Simulation summary

With GGA-PBEsol, we obtain for TiTa2NbN4 (P2/m) (pressurized to 6 GPa) a volume per atom of 10.1 Å³/atom.

With EAM (force field), we obtain for CoCuAl2 (P4/mmm) (remark: without LO-TO splitting) a maximum zone-center phonon frequency (no LO-TO splitting) of 332 1/cm.

Calculations on PdCrO2 (C2/m) (ε_[010] = +1.5%, uniaxial) with GGA-PBE yield a maximum local spin moment of 2.639 μ_B, a strain energy per atom of 1.575 meV per atom and a σ_uniaxial (tensile > 0) of 3.143 GPa. Measurements on PdCrO2 (R-3m) find an ordered moment of 2.2 μB (for Cr, at 2 K, by neutron diffraction, on a single crystal).

Calculations on an isolated sheet of TiS2 with MS2 yield a calculated lowest direct bandgap of 0.761 eV.

Calculations on L12 AuCu3 (Pm-3m) (pressurized to 16 GPa) with GGA-PBEsol yield a density of states within about 0.2 eV of the Fermi energy of 0.230 states/eV per atom, a mean carrier speed at the Fermi energy of 8.988 10⁵ m/s, a direction-averaged ω_p of 7.281 eV and a directionally averaged resistivity–mean free path product of 9.720 10⁻¹⁶ Ω m².

With GGA-PBEsol, we obtain for CsP4F13 (I-4) (on the lattice of CsAs4F13) a lowest zone-center optical phonon frequency (negative if imaginary) of 38.90 1/cm, a ⟨ε_∞⟩ of 2.191, a n_∞ (orientational average) of 1.480 and a birefringence (n_e − n_o) of 0.030.

Calculations on PbSi2CGe2 (P3m1) with GGA-PBEsol yield a formation enthalpy of 0.26 eV per atom.

Calculations on LuScSi2O7 (C2) ((010) plane strained biaxially by -1.6%) with GGA-PBEsol yield a directionally averaged hole effective mass (harmonic mean) of 2.829 m_0, a strain energy per atom of 5.370 meV per atom and a mean biaxial stress (tension positive) of -4.312 GPa.

Calculations on 4H-Cu with GFN1-xTB (tight binding) yield a volume per atom of 14.0 Å³/atom. As measured, Cu (Fm-3m) has a volume of 11.81 Å³/atom (diffraction).

Calculations on AgZrS2 (R3m) (on the lattice of LiZrS2) with LDA yield a density of states within about 0.2 eV of the Fermi energy of 0.347 states/eV per atom and a mean carrier speed at the Fermi energy of 5.218 10⁵ m/s.

Calculations on BaGa2As2 (P2_1/c) ((001) plane strained biaxially by +1.2%) with PBE+D3(BJ) yield a calculated lowest direct bandgap of 1.253 eV.

With MACE-MPA-0+D3(BJ) (machine-learned potential), we obtain for PbCd2I6 (R3m) an elastic stiffness constant C44 of 6.32 GPa and a Hill-averaged Poisson ratio of 0.270.

Calculations on melilite-type La2Si3N4O3 with GGA-PBE yield a lowest zone-center optical phonon frequency (negative if imaginary) of 69.73 1/cm.

With PET-OMat-S (machine-learned potential), we obtain for α-Co (P6_3/mmc) ((0001) plane strained biaxially by +0.8%) a strain energy per atom of 1.551 meV per atom and a mean biaxial stress (tension positive) of 2.845 GPa.

With revPBE, we obtain for SnCO4 (I-4) a volume per atom of 13.4 Å³/atom.

With GGA-PBEsol, we obtain for VCo3N (Pm-3m) ((001) plane strained biaxially by +1%) a density of states within about 0.2 eV of the Fermi energy of 1.147 states/eV per atom, a degree of spin polarisation around E_F of 36.17 % and a maximum local spin moment of 1.290 μ_B.

Calculations on Ge2BiSb3S8 (R3m) with TPSS (remark: doubtful: it includes the strain energy of another functional's geometry) yield a formation enthalpy of -0.22 eV per atom.

With GFN1-xTB (tight binding), we obtain for Ge5Si2C (P3m1) (+0.5% biaxial strain in the (0001) plane) a volume per atom of 21.0 Å³/atom.

With LDA, we obtain for GeBi2Sb2Se7 (P3m1) (remark: doubtful: it includes the strain energy of another functional's geometry) a formation enthalpy of -0.28 eV per atom.

With r²SCAN, we obtain for SrInSi2 (P4/mmm) (pressurized to 0.5 GPa) a unit cell dimension a of 4.613 angstrom, a length of lattice vector c of 4.253 angstrom, a ρ of 4.744 g/cc, an average distance from each atom to its closest neighbor of 3.137 angstrom and an average distance from the In site to its 12 nearest neighbors of 3.179 angstrom.

Calculations on Al4P2AsN (Pmm2) (at 1.5 GPa) with LDA yield a density of states within about 0.2 eV of the Fermi energy of 0.036 states/eV per atom.

With GGA-PBEsol, we obtain for ScGaN2 (P3m1) an effective mass of electrons of 0.26 m_0.

Calculations on InB3N2As2 (R3m) (at 4 GPa) with GGA-PBEsol yield a calculated band gap of 0.00 eV.

Calculations on PtCu5 (Cmmm) (ε_[001] = +2%, uniaxial) with revTPSS yield a density of states within about 0.2 eV of the Fermi energy of 0.315 states/eV per atom.